Computed values

Crystal; Space group; Case; measured; Functional; Remark; Result
lithium hafnium molybdenum oxide Li2HfMoO6; R3; W_Mo, 1 in 4; -; HSE06@PBE; -; "theoretical max. energy gap near EF 4.340 eV; theoretical occupied-unoccupied gap 4.340 eV"
Ta (tantalum); Im-3m; Ta_i[0], 32-atom cell; -; GGA-PBEsol; -; electronic density of states near the Fermi level (within about 0.4 eV) 1.022 states/eV per atom
3R-MoS2; R3m; sheet, 5 layers; -; PBE+D3(BJ); -; theoretical bandgap 0.80 eV
Sc2FeCoO6; R3; -; -; GGA-PBEsol; doubtful; lattice parameter c 13.57 angstrom
barium copper oxide Ba2CuO3; Immm; -; -; GGA-PBEsol; -; E_f -2.04 eV per atom
Na3LiNb4N8; R-3m; -; -; HSE06@PBE; -; theoretical bandgap 2.09 eV
Nb1 S1 Se1; -; 2D form; -; GGA-PBEsol; doubtful; WF 5.87 eV
AgNO2; Imm2; sheet, 3 layers; -; optB88-vdW; -; EA 5.69 eV
Al1 B2 P3; P3m1; (11-20) surface, 3.4 Å film; -; HSEsol; -; EA 3.91 eV
InCu3O2; R-3m; (0001) surface, 13.0 Å film; -; PBE+U; doubtful: it includes the strain energy of another functional's geometry; specific surface energy 0.11 J m-2
InSe (indium monoselenide); Pnnm; (010) surface, 11.1 Å film; bulk InSe (R3m): band gap 1.22 eV (modulated reflectance at room temperature); HSEsol; -; theoretical bandgap 0.00 eV
rock-salt zinc oxide; -; (001) surface, 6.4 Å film; bulk ZnO (P63mc): band gap 3.37 eV (powder, 10 K, photoluminescence); PBE0@PBE; -; theoretical bandgap 3.23 eV
barium silver tin selenide BaAg2SnSe4; I222; (001) surface, 4.3 Å film; -; GGA-PBE; -; EA 4.02 eV
Ge1 N4 Si2; P21/m; -; -; PET-OMAD-S (machine-learned potential); -; V/N 11.1 A^3/atom
orthorhombic indium monosulfide; -; (001) surface, 7.9 Å film; -; PBE+D4; doubtful: it includes the strain energy of another functional's geometry; specific surface energy 0.57 J m-2
Sc-Au compound ScAu3; P63/mmc; -; -; r²SCAN; -; "cell parameter a 5.939 angstrom; lattice parameter c 4.751 angstrom"
tantalum niobium carbide TaNb2C3; P-3m1; (10-10) surface, 5.4 Å film; -; GGA-PBE; -; WF 4.07 eV
BiSb3Te6; Cm; neutral Sb vacancy (site 1 of 3), 30-atom cell, from the pure elements; -; MACE-MPA-0+D3(BJ) (machine-learned potential); -; defect formation energy 1.13 eV
Hf2Ni2Al; P4/mbm; (100) surface, 7.0 Å film; -; GGA-PBE; -; WF 3.88 eV
ordered W0.6Mo0.4; C2/m; (100) surface, 19.2 Å film; -; LDA; -; electronic density of states near the Fermi level (within about 0.2 eV) 0.672 states/eV per atom
Ti-Ta-Ru compound TiTa2Ru3; P4/mmm; (101) surface, 8.7 Å film; -; GGA-PBEsol; -; WF 4.14 eV
Pt1 S2 Se2 Sn1; Pm; 2D form, 2 layers; -; GGA-PBEsol; -; theoretical bandgap 0.81 eV
Mg1 S1 Se1 Zn1; R3m; (11-20) surface, 4.0 Å film; -; WC; -; ionization potential 6.37 eV
Bi2 In1 Sb1 Te6; -; Sb_Bi[0] (site 1 of 2) in a sheet, 20-atom cell, from the pure elements; -; PW91; doubtful: it includes the strain energy of another functional's geometry; defect formation energy 0.19 eV